We ran GGA-PBE on rocksalt TiN (+1.5% uniaxial strain along [110]) and found that its volume is 9.7 Å³ per atom. Measurements on unstrained TiN (Fm-3m) find a volume of 9.51 Å³/atom (diffraction).

When Cs2LiGaCl6 in P4/mmm is calculated with GGA-PBEsol, the volume is 25.9 Å³ per atom.

When Ge5Sn7 in P3m1 is calculated with PET-OMAD-S (machine-learned potential), the volume is 29.6 Å³ per atom.

When PbSiBi2 in R3m is calculated with GGA-PBEsol, the volume is 33.7 Å³ per atom.

When RuGe in Pm-3m is calculated with LDA, the volume is 13.2 Å³ per atom.

We ran GGA-PBEsol on 8H-SiC in P63mc and found that its volume is 10.3 Å³ per atom. In experiments on it, the volume is 10.34 Å³/atom (8-layer polytype, diffraction).

When Ag2H2PCl in Amm2 (at 6 GPa) is calculated with LDA, the volume is 12.5 Å³ per atom.

When Cs2RbI3 in I4/mmm (-1.5% uniaxial strain along [001]) is calculated with GGA-PBEsol, the volume is 53.0 Å³ per atom.

When CuBiH4 in Cmmm (at 4 GPa) is calculated with optB86b-vdW, the volume is 10.6 Å³ per atom.

We ran WC on PtCu in P4/mmm (at 12 GPa) and found that its volume is 12.7 Å³ per atom.

When Fe6CoPd in Amm2 is calculated with PET-OMat-S (machine-learned potential), the volume is 12.3 Å³ per atom.

We ran MACE-MPA-0 (machine-learned potential) on antifluorite Mg2Sn in Fm-3m and found that its volume is 25.9 Å³ per atom. When it is measured, the volume is 25.73 Å³/atom (diffraction).

We ran GGA-PBEsol on AgSn in Pm-3m and found that its volume is 21.3 Å³ per atom.

When Cd3Zn3STe5 in P3m1 is calculated with Stillinger-Weber (force field), the volume is 29.5 Å³ per atom.

When TaSbS8 in P422 is calculated with GGA-PBE, the volume is 22.2 Å³ per atom.

When Bi4Se3Te3 in P2/m is calculated with rev-vdW-DF2, the volume is 32.9 Å³ per atom.